Simulation summary

* beta-selenium(IV) oxide in Pmc2_1, #26: r2SCAN+rVV10 average volume per atom 13.9 Å3/atom; vs experimental value: SeO2 (P42/mbc): volume = 14.75 Å³/atom (286 K, diffraction)
* Ag2HgSI2 in Cmc21: r2SCAN+D4, averaged at 300 K average effective mass of holes 1.83 m0
* Ba2P in Fm-3m, #225: DFT-r2SCAN calculated band gap 0.00 eV
* CsRb2K2F5 in Immm: r2SCAN+rVV10 minimum optical vibrational frequency 45 1/cm, max. Gamma-point phonon frequency (incl. LO/TO splitting) 305 1/cm, total width Δω of the hyperbolic spectral ranges 123 1/cm
* Ca2PdTe in R-3m: r2SCAN+rVV10 (remark: without LO-TO splitting) ω_max(Γ) 229 1/cm
* monoclinic GeAs in C2/m: optB86b-vdW average volume per atom 23.4 Å3/atom
* YBe2B2C in I4/mmm, #139: DFT-PBEsol ρ_calc 3.82 g/cc, electronic DOS g(EF) 0.37 per eV per atom
* Cs2GeTeS2 in C2/m: G0W0@r2SCAN (with r2SCAN's spin-orbit coupling added) calculated min. direct gap (G0W0, incl. SOC) 3.49 eV, calculated Eg,dir − Eg (G0W0+SOC) 0.11 eV